DFT results

| Crystal | Space group | System | observed | Method | Remark | Volume [Å³ per atom] |
|---|---|---|---|---|---|---|
| Ca2PbBr6 | P-31m | - | - | r2SCAN+D3(BJ) | - | 33.5 |
| Ag2ZnGeS2Se2 | Fmm2 | - | - | LDA | - | 22.3 |
| Sc2InAgSe4 | P2/m | - | - | r2SCAN | - | 23.7 |
| V7Ir | Im-3m | - | - | PBEsol | - | 13.0 |
| Tl2CuMnCl6 | C2/m | moments aligned in the same direction | - | LDA | - | 21.1 |
| InAlO3 | R3c | -0.5% equibiaxial strain in (0001) | - | SCAN+rVV10 | - | 10.0 |
| Fr2PtH4 | I4/mmm | - | - | r2SCAN+rVV10 | - | 24.6 |
| Ni2Se | Cmcm | uniaxial strain ε = +1% along [001] | - | rVV10 | - | 16.1 |
| C6H7FO3 | P1 | at 2 GPa | C6H7FO3 (P1) at ambient pressure: volume = 8.39 Å³/atom (150 K, diffraction) | r2SCAN+D3(BJ) | - | 7.4 |
| PbCdSTe | R3m | -1.5% equibiaxial strain in (0001) | - | HSE06 | - | 26.7 |
| Li2SrCrO4 | I-42m | - | - | r2SCAN | - | 11.7 |
| AgSnBi | P-43m | - | - | PET-OMat-S (machine-learned potential) | - | 28.0 |
| TiMo2S8 | P-3m1 | - | - | r2SCAN+D3(BJ) | - | 23.5 |
| In2Ga2Sb3As | R3m | - | - | PET-OMAD-S (machine-learned potential) | - | 30.1 |
| Ba3ScCo2O9 | P-3m1 | - | - | PBEsol | doubtful | 12.2 |
| La3Zn2Ga2 | C2/m | - | - | HSE06 | - | 25.6 |
| ErLa2O4Cl | P4/mmm | - | - | SevenNet-l3i5 (machine-learned potential) | not the ground state | 18.6 |
| YbZn2P2 | P-3m1 | - | volume = 19.02 Å³/atom (diffraction) | PBEsol | - | 17.8 |
| TaW3Se8 | P-6m2 | uniaxial strain ε = +1% along [11-20] | - | rev-vdW-DF2 | - | 21.1 |
| PtCu5 | Cmmm | at 5 gigapascals | - | PBEsol | - | 11.7 |
| PtNb2Te6 | C2/m | at 2 gigapascals | - | rev-vdW-DF2 | - | 25.5 |
| CsRb2TcO4 | I-42m | - | - | HSE06 | doubtful: the cells may be in different spin or electronic states, so their differences needn't come from the stated change | 22.3 |
| Ag2CdGeSe3Te | Cm | - | - | HSE06 | - | 28.0 |
| Ta2Nb2MoP5 | P-6m2 | ordered, space group P-6m2, 0% unlike pairs | - | r2SCAN | - | 15.6 |
| Ce2PdIn8 | P4/mmm | at 1 gigapascals | - | PET-OMat-S (machine-learned potential) | - | 24.7 |
| Sc5Ge3 | P63/mcm | +1.5% equibiaxial strain in (0001) | - | HSE06 | - | 20.6 |
| TiTe | P-6m2 | - | TiTe (P63/mmc): volume = 20.34 Å³/atom (diffraction) | optB88-vdW | - | 21.5 |
| Ca2LaPt2PdGa3 | Amm2 | - | - | r2SCAN+SOC | - | 20.4 |
| BaSr2Ca3 | P4/mmm | - | - | r2SCAN+D3(BJ) | - | 49.9 |
| Ni2Au3CuSn6 | P-31m | ordered, space group P-31m, 67% unlike pairs | - | MACE-MPA-0 (machine-learned potential) | - | 20.7 |
| KLuTe2 | P63/mmc | - | - | CAM-B3LYP+SOC | - | 35.2 |
| CaAl2O4 | P21/m | - | CaAl2O4 (P21/c): volume = 12.76 Å³/atom (diffraction) | PBEsol | - | 10.3 |